With DFT (PBEsol), we obtain for a neutral O vacancy in CaPd3O4 (Pm-3n) (32-atom cell) a DOS near E_F (about ±0.4 eV) of 0.279 states/eV per atom.
Calculations on C1 N4 Si2(100) surface (Aea2, orthorhombic) (8.3 Å thick film) with DFT (PBE) yield a calculated E_g^dir of 3.721 eV.
With DFT (PBE), we obtain for C1 N1 Nb1 W1 (P3m1, trigonal) an a of 2.940 Å, a cell length c of 5.761 Å, a calculated density of 11.65 g/cm³, an average nearest-neighbor distance ⟨d_NN⟩ of 2.202 Å and a shortest interatomic contact of 2.173 Å.
Calculations on a (100)-oriented surface of hafnium zirconium carbide Hf₄ZrC₅ (C2/m, monoclinic) (9.4 Å thick film) with r2SCAN meta-GGA (remark: doubtful: it includes the strain energy of another functional's geometry) yield a surface energy γ of 4.27 J m-2.
With MACE-MPA-0+D3(BJ) (machine-learned potential), we obtain for the point defect As_Se in β-indium(II) selenide (site fraction 1/16) a substitutional energy of 1.45 eV.
With r²SCAN+D4, we obtain for the copper silver bromide CuAg₃Br₄ (P-43m, cubic) a formation energy of -0.50 eV/atom.
With WC, we obtain for FeTaO₄ (iron orthotantalate) (P2₁/c, monoclinic) a maximum atom-resolved spin moment of 3.896 μ_B. Measurements on FeTaO4 (P42/mnm) find an ordered moment of 2.96 μB (for Fe, 77 K).
With DFT (PBEsol), we obtain for a neutral Ge vacancy (site 4 of 4) in SnSi3Ge4 (P3m1) (32-atom cell, from the pure elements) (remark: doubtful: it includes the strain energy of another functional's geometry) a formation enthalpy of 3.03 eV.
Calculations on the cadmium zinc selenide Cd₃ZnSe₄ (P-43m, cubic) with PBEsol+D3 yield a formation energy of -0.56 eV/atom.
With DFT (PBE), we obtain for the (100) surface of rutile TiO2 (P42/mnm) (4.6 Å film) an EA of 4.80 eV. Measurements on TiO2 (rutile, P42/mnm) find an electron affinity of 3.9 eV (approximate).
With r²SCAN+rVV10, we obtain for a (101)-oriented surface of barium cobalt arsenide BaCo₂As₂ (I4/mmm, tetragonal) (11.0 Å thick film) (remark: doubtful) a DOS near E_F (about ±0.2 eV) of 0.558 states/eV per atom, an electron spin polarization in an energy window around E_F of -6.08 % and a maximum atom-resolved spin moment of 1.165 μ_B.
Calculations on the neutral point defect S_Se in Mo1 Nb1 S2 Se2 (P-6m2, hexagonal) (calculated in a cell of 24 atoms) with GFN1-xTB (tight binding) yield a DOS near E_F (about ±0.4 eV) of 0.571 states/eV per atom.
With DFT (PBE), we obtain for C40 niobium disilicide (P6₄22, hexagonal) a volume per atom of 14.7 Å3/atom. Measurements on NbSi2 (P6422) find a volume of 14.60 Å³/atom (diffraction).
Calculations on the (010) surface of Au2O3 (Fdd2) (12.8 Å film) with HSE06@PBE (remark: doubtful: the step to a band edge, which was taken from another method's bands, may not hold here) yield an ionization potential of 7.47 eV.
Calculations on the titanium platinum silicide TiPtSi₂ (P2₁/m, monoclinic) with DFT (PBEsol) yield a formation energy of -0.64 eV/atom.
Calculations on the neutral point defect Va_Ge (site 1 of 3) in C1 Ge5 (I-4m2, tetragonal) (calculated in a cell of 30 atoms) with DFT (PBEsol) yield a DOS near E_F (about ±0.4 eV) of 0.147 states/eV per atom.
With r2SCAN meta-GGA, we obtain for the point defect N_C in C2 Ge1 Si3 (I-4m2, tetragonal) (site fraction 1/10) a DOS near E_F (about ±0.4 eV) of 0.163 states/eV per atom.
With SevenNet-0+D3(BJ) (machine-learned potential), we obtain for the neutral point defect Va_O (site 1 of 3) in Ca1 Cd1 O6 Si2 (C2/c, monoclinic) (supercell size: 40 atoms, reference: pure elements) a formation enthalpy of 6.25 eV.
Calculations on Al1 As2 Ga2 Sb1(100) surface (I-4m2, tetragonal) (8.2 Å thick film) with DFT (PBEsol) yield an ionization potential of 4.77 eV.
With DFT (PBEsol), we obtain for a (100)-oriented surface of CoAl₆ intermetallic (I4/mmm, tetragonal) (4.2 Å thick film) a surface energy γ of 1.58 J m-2.
With DFT-LDA, we obtain for Cd1 Mo1 O6 Te1 (P-42₁m, tetragonal) a m_h* (harmonic average over directions) of 1.599 m₀.
Calculations on the neutral point defect Va_Hf (site 1 of 3) in hafnium phosphide Hf₃P₂ (Pnma, orthorhombic) (calculated in a cell of 40 atoms) with DFT (PBEsol) yield a DOS near E_F (about ±0.4 eV) of 0.472 states/eV per atom.
Calculations on a (100)-oriented surface of BaAl₄ intermetallic (I4/mmm, tetragonal) (11.3 Å thick film) with PBEsol+D3(BJ) yield a work function Φ of 3.54 eV.
Calculations on WReS4 (C2/m) with rev-vdW-DF2 yield a DOS near E_F (about ±0.4 eV) of 0.416 states/eV per atom.